Calculated properties

formula & symmetry & system & experimental value & theory & remark & result \\
\hline
MnFe2Ga & I4/mmm & +2.25% biaxial strain in the (001) plane & - & DFT (PBEsol) & - & magnetic moment per atom 0.0 μB per atom \\
Bi$_2$Mg$_2$Eu & P$\bar{3}$m1, trigonal & ε$_{biax}$ = +2.4% in the (0001) plane & unstrained Bi2Mg2Eu (trigonal CaAl2Si2-type, P-3m1): saturation moment per atom = 1.36 μB (single crystal, 2 K, SQUID magnetometry) & DFT (PBEsol) & - & magnetic moment per atom 1.4 μB per atom \\
PbHfSr$_2$O$_6$ & I4/m, tetragonal & - & - & DFT (PBEsol) & doubtful: it includes the strain energy of another functional's geometry & formation energy per atom -2.6 eV/atom \\
HfZrCrN3 & Imm2 & at 6 GPa & - & DFT (PBEsol) & doubtful & calculated E$_g$ 0.0 eV \\
HfSn$_2$SiO$_8$ & C2, monoclinic & lattice parameters set to Sn$_2$GeSiO$_8$ values & - & DFT (PBE) & - & average electron effective mass 0.60 mₑ \\
PbSe & Cmcm, orthorhombic & - & - & DFT-LDA & doubtful: it includes the strain energy of another functional's geometry & energy relative to the rock-salt phase 46.82 meV per atom \\
GeSiO$_4$ & P2$_1$/c, monoclinic & ε_[001] = +1.5%, uniaxial & - & DFT (PBEsol) & - & hole effective mass m$_h$* harmonically averaged over directions 1.294 mₑ; E(ε) − E(0) 1.796 meV per atom; σ (uniaxial, tension positive) 4.766 GPa \\
rhombohedral NbLiO$_3$ & R3c, rhombohedral & - & - & DFT (PBE) & doubtful & average electron effective mass 1.33 mₑ \\
VRuSi$_4$ & P4/mmm, tetragonal & - & - & SevenNet-0 (machine-learned potential) & without LO-TO splitting & highest phonon wavenumber at q = 0 (without LO–TO splitting) 370 1/cm \\
B$_2$NP & P3m1, trigonal & - & - & DFT (PBE) & - & elastic stiffness c13 55.30 GPa; elastic stiffness c33 642.2 GPa; elastic stiffness c44 166.7 GPa \\
K2NiF4-type MnSr$_2$O$_4$ & - & - & - & r2SCAN meta-GGA & - & formation energy per atom -2.8 eV/atom \\
Fe2PtPd & Pmmm & - & - & DFT (PBEsol) & - & formation energy per atom -0.1 eV/atom \\